First-principles data

Sr2MgWO6 in I4/m; r²SCAN; lattice constant a 5.570 Å; lattice constant c 7.970 Å; vs measured: a = 5.585, c = 7.946 Å (powder X-ray diffraction)
Ta2WMoAl12 in Pmmm; GGA-PBEsol; lattice constant a 3.815 Å; lattice constant b 7.625 Å; lattice constant c 8.377 Å
LuAlO3 in R3c; r²SCAN; lattice constant a 5.223 Å; lattice constant c 12.68 Å
HfTiC2 in P3m1; LDA; lattice constant a 3.685 Å; lattice constant c 4.418 Å; density 8.003 g/cm³; mean distance to the nearest neighbour 2.128 Å; mean distance from Ti to its 4 nearest neighbours 2.133 Å
Na2TiMoO6 in R3, #146, point defect Al(Ti), 1 of 4 replaced; GGA-PBEsol; lattice constant a 5.365 Å; lattice constant c 13.22 Å; mean distance from the doped site to its 3 nearest neighbours 1.900 Å; change in volume per atom -1.904 %
In3As2P in Cm, #8; GGA-PBE; lattice constant a 7.486 Å; lattice constant b 12.97 Å; lattice constant c 4.317 Å; density 5.093 g/cm³; mean distance to the nearest neighbour 2.617 Å; mean distance from P to its 4 nearest neighbours 2.596 Å
Ag6SnSb in Pmm2, #25, point defect Al(Sn), 1 of 4 replaced; GGA-PBE; lattice constant a 4.834 Å; lattice constant b 6.091 Å; lattice constant c 5.271 Å; mean distance from the doped site to its 12 nearest neighbours 2.935 Å; change in volume per atom -1.368 %
ZnSiPAs in R3m, #160; LDA; lattice constant a 3.826 Å; lattice constant c 18.62 Å
PdSeO3, sheet; GGA-PBE; lattice constant a 4.066 Å; lattice constant b 6.620 Å; height between the outermost atoms 3.922 Å
TiPdSi2 in P2_1/m, #11; GGA-PBEsol; lattice constant a 4.880 Å; lattice constant b 3.521 Å; lattice constant c 6.872 Å; density 5.929 g/cm³; mean distance to the nearest neighbour 2.423 Å; β of the conventional cell 93.45 °
B2AsSb in P-4m2, Se substituting for As, 1 in 8; GGA-PBE; lattice constant a 3.581 Å; lattice constant c 5.056 Å; mean distance from the doped site to its 4 nearest neighbours 2.198 Å; change in volume per atom 0.429 %
Y2LuScO6 in R3, #146, point defect Ca(Y) (site 2 of 2), 1 of 8 replaced; GGA-PBE; lattice constant a 5.668 Å; lattice constant c 14.75 Å; mean distance from the doped site to its 6 nearest neighbours 2.392 Å; change in volume per atom 0.237 %